Computed values

formula; symmetry; observed; theory; result
orthorhombic AgNO3; -; volume 12.97 Å³/atom (diffraction); r2SCAN; volume 12.7 Å³/atom
RbGeBr2Cl; P4/mmm; -; r²SCAN+rVV10; "electrons per atom (filled shells, Rb 4p) 6.0; band centre from the valence band top (filled shells, Rb 4p) -11.87 eV; electrons per atom (filled shells, Ge 4s) 1.9; band centre from the valence band top (filled shells, Ge 4s) -7.69 eV; electrons per atom (filled shells, Ge 4p) 1.7; electrons per atom (filled shells, Br 4p) 5.4"